First-principles data

HSE06@PBE predicts that an isolated sheet of SO6I2 (space group #15) (layer count 2) has a calculated band gap of 3.16 eV.

PBE+D3(BJ) gives a bismuth dopant on a tellurium site (site 1 of 2) in InGaSeTe (space group #1) (substitution level 1/8) a substitution energy of 1.25 eV.

r2SCAN predicts that a neutral H interstitial in NbC (space group P63/mmc) (36-atom cell, Nb-rich) (remark: doubtful: it includes the strain energy of another functional's geometry) has a formation energy of 0.96 eV.

rVV10 predicts that a sheet of Ge2SSe (space group P21/m) (1 layer) has a calculated band gap of 1.52 eV. Experiment gives bulk Ge2SSe (alloy, Pnma) a band gap of 1.28 eV (optical absorption).